Simulation summary

At the HSE06 level, YbB12 [No. 225] (remark: 4f levels left out) shows a computed minimum direct band gap of 0.663 eV. As measured, it has a smallest direct gap of 0.18 eV (face-centered cubic, optical conductivity).
According to HSE12s, the (010) surface of Y3RhPd2In2Sn [Amm2] (6.6 Å film) has a work function of 3.23 eV.
According to HSE06, In3Au [No. 225] has a computed band gap Eg of 0.00 eV.
At the r2SCAN level, a neutral missing bismuth atom (6-fold site) in Bi4As3 [No. 166] (calculated in a cell of 28 atoms) shows an average DOS within approximately ±0.4 eV of the Fermi level of 0.485 states/eV per atom.
According to PBEsol, gold on the aluminum site (site 1 of 2) in SrAl4O7 [No. 15] (1 out of 8) has a substitution energy E_sub of 8.82 eV.
According to MACE-MPA-0 (machine-learned potential), zinc on the indium site in Y2ZrInC [No. 123] (1 out of 6) has a substitution energy E_sub of 1.18 eV.
At the r2SCAN level, a neutral missing iron atom in FeAl2 [No. 70] (Fe-rich environment, 48 atoms per supercell) shows a formation enthalpy of 1.98 eV.
At the r2SCAN level, zirconium on the hafnium site (3-fold site) in Hf4Bi2SbP [No. 164] (doped with 25% zirconium) shows an average DOS within approximately ±0.4 eV of the Fermi level of 0.307 states/eV per atom.
According to HSE06, chalcopyrite CdSiP2 has a computed largest energy gap near the Fermi level of 2.007 eV and a computed energy gap between occupied and unoccupied states of 2.007 eV. In the lab, it shows a band gap of 2.2 eV.
At the HISS level, Li2O(001) surface [No. 136] (slab thickness = 13.8 Å) shows an E_vac − E_CBM of 1.23 eV.
According to HSE06, a neutral hydrogen interstitial in Na4TiO4 [No. 2] (calculated in a cell of 36 atoms) has a computed largest energy gap near the Fermi level of 4.381 eV and a computed energy gap between occupied and unoccupied states of 0.000 eV.
According to HSE06, K2CuNbSe4(100) surface [No. 70] (slab thickness = 5.7 Å) has an E_vac − E_VBM of 4.49 eV.
At the LDA level, the (010) surface of Ag2In2GeO6 [C2/m] (9.5 Å film) (remark: doubtful: it includes the strain energy of another functional's geometry) shows an E_surf of 1.23 J/m².
At the HSE06 level, a neutral missing silicon atom (site 5 of 8) in SnGe5Si8 [No. 8] (28-atom host supercell, chemical potentials taken from the elemental phases) (remark: doubtful: it includes the strain energy of another functional's geometry) shows a formation enthalpy of 2.18 eV.
At the AM05 level, cobalt on the nickel site in normal spinel NiAl2O4 (doped with 25% cobalt) (remark: doubtful: the cells may differ in a second way, such as a distortion that only some of them made, so their differences needn't come from the stated change) shows an average DOS within approximately ±0.4 eV of the Fermi level of 0.443 states/eV per atom.
At the HSE06 level, Ni substituting for Bi (site 2 of 2) in BiTaO4 [P-1] (12.5% Ni) shows a unit cell dimension a of 5.564 Å, a cell parameter along the b axis of 7.706 Å, a cell parameter along the c axis of 7.821 Å, an average distance from the dopant site to its 7 nearest neighbors of 2.319 Å and a relative change in mean atomic volume of -0.102 %.
According to PET-OMat-S (machine-learned potential), CrPd8(100) surface [No. 139] (slab thickness = 4.1 Å) (remark: not the ground state) has an E_surf of 1.64 J/m².
At the HSE12s level, MnCu3Al6(11-20) surface [No. 156] (slab thickness = 6.1 Å) shows a computed band gap Eg of 0.00 eV.
At the r2SCAN level, SrSn2Te3(11-20) surface [No. 164] (slab thickness = 11.3 Å) shows an E_vac − E_CBM of 3.48 eV.
At the HSE06 level, cubic Zr2C(001) surface [No. 227] (slab thickness = 9.3 Å) shows an E_vac − E_VBM of 3.60 eV.
According to r²SCAN+D3(BJ), K2YO6I [No. 225] has a computed minimum direct band gap of 3.187 eV.
At the PBEsol level, TaRh(001) surface [No. 51] (slab thickness = 9.6 Å) shows an average nearest-neighbor distance of 2.684 Å, a slab thickness between the outermost nuclei of 8.437 Å and a shortest interatomic distance of 2.647 Å.
According to PET-OMat-S (machine-learned potential), substitutional germanium in Pd [No. 225] (1 out of 27) has a substitution energy E_sub of -1.67 eV.
At the HSE06 level, a neutral Co vacancy in CoAl3 [P42/mnm] (32-atom cell, Al-rich) (remark: doubtful: it includes the strain energy of another functional's geometry) shows a formation enthalpy of 0.49 eV.
At the PET-OMAD-S (machine-learned potential) level, BaLiCdGa2 [C2] shows a cell volume per atom of 23.7 A^3/atom.
At the SevenNet-l3i5 (machine-learned potential) level, Hf3Si [No. 82] shows a cell volume per atom of 20.0 A^3/atom.
At the HSE06 level, a neutral missing nitrogen atom in Zr6NO [No. 148] (calculated in a cell of 32 atoms) shows an average DOS within approximately ±0.4 eV of the Fermi level of 0.426 states/eV per atom.
At the LDA level, Zr6CuAs2(10-10) surface [No. 189] (slab thickness = 6.4 Å) shows an average DOS within approximately ±0.2 eV of the Fermi level of 1.529 states/eV per atom.
According to HSE06, PdZn3(100) surface [No. 139] (slab thickness = 3.7 Å) (remark: doubtful) has an average DOS within approximately ±0.2 eV of the Fermi level of 0.313 states/eV per atom.
At the MACE-MPA-0 (machine-learned potential) level, BaCaCdAs2 [No. 36] shows a formation energy from the elements of -0.98 eV atom⁻¹.
According to OFR2, Ru5Pt7 [Cm] has an average DOS within approximately ±0.4 eV of the Fermi level of 1.047 states/eV per atom.
According to HSE06, RhCo [No. 164] has a computed band gap Eg of 0.00 eV.